First-principles data

Calculations on Y2Co14B [P42/mnm] with r2SCAN yield a volume of 12 Å³/atom. With r2SCAN, we obtain for Bi4O9 [R-3m] a volume of 16 Å³/atom. Calculations on TiVMoN3 [R3] with PBEsol yield a volume of 9 Å³/atom. With r2SCAN, we obtain for Al24GeSi5O48 [P2/m] a volume of 10 Å³/atom. With r2SCAN, we obtain for Ni3Pd2 [R-3m] a volume of 13 Å³/atom. With r²SCAN+rVV10, we obtain for Mg5Al2Te4Se4 [I-4m2] a volume of 30 Å³/atom. Calculations on CuCo2PdTe6 [P-31m] with r2SCAN yield a volume of 22 Å³/atom. With r2SCAN, we obtain for Y4Sb3O [P4/nmm] a volume of 26 Å³/atom. With r2SCAN, we obtain for CoNiBeGe [F-43m] a volume of 10 Å³/atom. With r2SCAN, we obtain for YCu4Au [F-43m] a volume of 15 Å³/atom. With r2SCAN, we obtain for MoNF [Pmma] a volume of 11 Å³/atom. Calculations on Cu3Sb [P-3] with r2SCAN yield a volume of 16 Å³/atom. Calculations on Pt3Au [R-3m] with r2SCAN yield a volume of 16 Å³/atom. Calculations on Co3GeSi5 [P3m1] with r2SCAN yield a volume of 13 Å³/atom. Calculations on Ru3Ge [P63/mmc] with r2SCAN yield a volume of 14 Å³/atom. Calculations on CuAlCl4 [Pbca] with HSE06+D3 yield a volume of 24 Å³/atom. Experiment gives CuAlCl4 (Pna21) a volume of 25.06 Å³/atom (293 K, diffraction). With r²SCAN+rVV10, we obtain for Hg4(HF)(OH)4F4 [P21] a volume of 12 Å³/atom. With r2SCAN, we obtain for Mg2Pt4As [P4/mmm] a volume of 16 Å³/atom. Calculations on ScNbGe2 [Pmn21] with r²SCAN+rVV10 yield a volume of 17 Å³/atom. Calculations on NaTl7U2O10 [P1] with r²SCANh yield a volume of 19 Å³/atom. Calculations on Nb3Te4Se2 [C2/m] with rev-vdW-DF2 yield a volume of 25 Å³/atom. With r²SCAN+rVV10, we obtain for TcB3O8 [Pna21] a volume of 14 Å³/atom. Calculations on Ca3V12O29(BO3) [P1] with HSE06 yield a volume of 14 Å³/atom. With r²SCAN+rVV10, we obtain for NaB3C2N2 [Pm] a volume of 11 Å³/atom. Calculations on Cs6Sb2Se7 [P21] with HSE06+D3 yield a volume of 40 Å³/atom. Calculations on FeIn2CrO6 [R3] with HSE06 yield a volume of 11 Å³/atom. Calculations on K3Sr16Sm5SbAsS22 [P1] with r²SCAN+rVV10 yield a volume of 27 Å³/atom. Calculations on Cu2HgSnTe4 [Pnma] with r²SCAN+rVV10 yield a volume of 30 Å³/atom. With r²SCAN+U, we obtain for Na20CoMo9O40 [I-4] a volume of 13 Å³/atom. Calculations on LaPd3Si2 [Imma] with r2SCAN yield a volume of 17 Å³/atom. Calculations on Ti4Ag2SiC2 [P63/mmc] with r2SCAN yield a volume of 14 Å³/atom. Calculations on Ru2AlGeSi [P4/mmm] with r2SCAN yield a volume of 14 Å³/atom.